| compound | space group | system | method | remark | result | experiment |
|---|---|---|---|---|---|---|
| PtPd2Al | P4/mmm | - | PBEsol+DMFT | - | computed VBM–CBM gap 0.00 eV | - |
| red ZnP2 | - | under biaxial strain of +3% in the (001) plane, other dimensions fixed | HSE06 | - | computed minimum direct band gap 2.197 eV | unstrained ZnP2 (P41212): smallest direct gap 2.46 eV (optical spectra) |
| monoclinic ordered Sn0.4375Ge0.375Si0.1875 | #6 | - | LDA | - | computed VBM–CBM gap 0.00 eV | - |
| cubic Mn2RuSn | #216 | (111) plane strained biaxially by -0.5% | PBEsol | doubtful | DOS within ~0.2 eV of EF 0.539 states/eV per atom; average Fermi velocity 1.914 10⁵ m/s; spin polarisation near the Fermi level 86.84 %; largest on-site spin moment 3.146 Bohr magnetons; strain energy 0.824 meV atom⁻¹; mean in-plane normal stress in the tension-positive convention -1.966 GPa | - |